Er2Sn2O7 pyrochlore: calculated and measured properties

### Lattice constant a
| source | value | notes |
|---|---|---|
| measured | 10.35 Å | powder |
| PBEsol | 10.35 Å | calculated |

### Highest zone-center phonon (calculated without LO-TO splitting)
| source | value | notes |
|---|---|---|
| measured | 751 cm⁻¹ | Raman |
| r2SCAN | 758 cm⁻¹ | calculated |

### Bulk modulus
| source | value | notes |
|---|---|---|
| measured | 193 GPa | polycrystal, ultrasonic resonance |
| measured | 193.5 GPa | powder, ultrasonic resonance |
| r2SCAN | 193 GPa | calculated |